DFT results

| Formula | Symmetry | measured | Method | Remark | Result |
|---|---|---|---|---|---|
| InAuMg3 | Pm-3m, No. 221 | - | r2SCAN | - | optical absorption per unit volume of a small spherical particle in water between 400 and 700 nm 12 μm²/μm³; optical absorption per unit volume of a small spherical particle in water between 700 and 1350 nm 1.7 μm²/μm³ |
| ordered CaGa0.5Al3.5 | P4mm, No. 99 | - | r2SCAN | metallic, and in good metals electrons carry most of the heat | K/μ 2.08; longitudinal wave speed c_L 6.10 km s⁻¹; shear wave velocity 3.30 km s⁻¹; average speed of sound 3.69 km s⁻¹; Debye temperature T_D 400 K; κ_L,min 0.94 W/(m·K) |
| Pu2NaK3O6 | C2/m, No. 12 | - | r2SCAN | - | electron effective mass m_e* along the a direction 4.7 mₑ |
| C2H2O4Pb | P212121, No. 19 | - | r2SCAN shifted to the HSE06 gap with spin–orbit coupling | - | direct-transition absorption onset at α = 1 × 10⁴ cm⁻¹ 5.00 eV; calculated optical absorption onset relative to E_g 0.13 eV; direct-transition absorption onset at α = 10 × 10⁴ cm⁻¹ 5.24 eV; absorption coefficient at 589 nm from direct transitions 0.00 per μm; ideal solar cell efficiency for a 0.5 μm thick absorber with direct absorption only 0.0 % |
| Pu3LiCl8 | R-3m, No. 166 | - | HSE06 | - | calculated spin-resolved band gap (one channel) 6.03 eV |
| Ga2Rh2Sr | I4/mmm, No. 139 | - | r2SCAN | - | E_form -0.76 eV per atom |
| Cu2K3O4 | Cmcm, No. 63 | - | r2SCAN | - | VB1–VB2 splitting in the spin channel of the VBM 0.00 eV |
| NiCaGe2O6 | C2/c, No. 15 | - | HSE06 | - | calculated band gap 4.36 eV |
| C5H11N | P21/c | volume 8.03 Å³/atom (150 K, diffraction) | r2SCAN+rVV10 | - | average volume per atom 7.5 Å3/atom |
| Mo5W4V4 | C2/m, No. 12 | - | r2SCAN | - | partial DOS of V 3d states at E_F per eV and V atom 0.55; partial DOS of W 5d states at E_F per eV and W atom 0.30; partial DOS of Mo 4d states at E_F per eV and Mo atom 0.32 |
| Bi3Au8Ca | R3m, No. 160 | - | r2SCAN | - | average volume per atom 21.5 Å3/atom |
| PtY4Te3 | Cmmm, No. 65 | - | r2SCAN+rVV10 | metallic, and in good metals electrons carry most of the heat | K/μ 1.88; longitudinal wave speed c_L 3.94 km s⁻¹; shear wave velocity 2.20 km s⁻¹; average speed of sound 2.45 km s⁻¹; Debye temperature T_D 239 K; κ_L,min 0.50 W/(m·K) |
| PuNa2Cs3Br9 | P-3m1, No. 164 | - | HSE06 | - | calculated E_g^dir 0.96 eV |
| SnNpTl2S4 | P2/m, No. 10 | - | r2SCAN+rVV10 | - | VB1–VB2 splitting in the spin channel of the VBM 0.68 eV |
| Ru2AuO3F6 | Cm, No. 8 | - | r2SCAN | - | first-neighbor distance r(Ru–O) 1.82 Å; first-neighbor distance r(Ru–F) 1.87 Å; first-neighbor distance r(Au–F) 2.09 Å |
| PtCuSr2O6 | I4/m, No. 87 | - | HSE06 | - | calculated band gap 0.00 eV |
| LaMg16Al12 | I-43m | - | r2SCAN | - | average partial charge on lanthanum by Bader partitioning 0.98 e; average partial charge on magnesium by Bader partitioning 1.36 e; average partial charge on aluminum by Bader partitioning -1.89 e |
| RhMg2Sc | P4mm, No. 99 | - | r2SCAN | - | density of states at the Fermi level 0.45 per eV per atom |
| Nb2Zr6O17 | C2, No. 5 | - | r2SCAN | - | E_form -3.48 eV per atom |
| AuCo6P4 | P-6m2, No. 187 | - | r2SCAN | - | average volume per atom 11.2 Å3/atom |
| Cs4AtCl3 | Cmmm | - | r2SCAN+rVV10 | - | average volume per atom 46.0 Å3/atom |
| Rb4NaF6 | R-3c | - | r2SCAN | - | E_form -2.61 eV per atom |
| BiSnIn2 | P4mm, No. 99 | - | r2SCAN+rVV10 | - | density of states at the Fermi level 0.51 per eV per atom |
| V2ZnO4 | P1, No. 1 | V2ZnO4 (spinel, Fd-3m): density 5.16 g/cm³ (X-ray density) | r2SCAN+U | - | E_hull 49 meV atom⁻¹; density 5.13 g/cm^3 |
| Rh6NbHf | P-6m2, No. 187 | - | r2SCAN | - | interband contribution to ε_2 at 0.5 eV 56; interband contribution to ε_2 at 0.75 eV 41; interband contribution to ε_2 at 1 eV 35; interband contribution to ε_2 at 1.25 eV 32; interband contribution to ε_2 at 1.5 eV 31; interband contribution to ε_2 at 2 eV 34 |
| C16H24Br4N2Zn | P1, No. 1 | - | HSE06 | - | calculated band gap 4.17 eV |
| Au3K7O2 | I4/mmm, No. 139 | - | r2SCAN | - | effective mass of holes in the a–b plane 1.5 mₑ |
| Ba2NbWO6 | Fm-3m | - | HSE06 | - | maximum absolute site-projected moment within W spheres 1.22 μB |
| AlMgSi | Pnma, No. 62 | - | r2SCAN | - | unscreened Drude ħω_p 5.72 eV; lowest principal unscreened plasma frequency 3.34 eV; energy of the lowest-lying plasmon 15.64 eV; solar-weighted absorptance of an optically thick sample 33 %; luminous transmittance of a 10 nm thick film 18 %; hyperbolic spectral bandwidth Δ(ħω) 0.00 eV |
| AcSr2NaO4 | P2/m, No. 10 | - | r2SCAN | - | energy spacing of the two uppermost valence bands 0.21 eV |
| NaHgScBr6 | P-31c | - | r2SCAN+rVV10 | - | number of electrons in occupied 5d states per Hg atom 10; centroid of the occupied Hg 5d PDOS (E_VBM = 0) -5.41 eV; number of electrons in occupied 3d states per Sc atom 1.5; number of electrons in occupied 4p states per Br atom 5.5; centroid of the occupied Br 4p PDOS (E_VBM = 0) -1.48 eV |
| Al4Ga5Ag | C2/m, No. 12 | - | r2SCAN | - | hyperbolic spectral bandwidth Δ(ħω) 0.00 eV; mean ε2 over 800–2500 nm (interband only, no Drude term) 82 |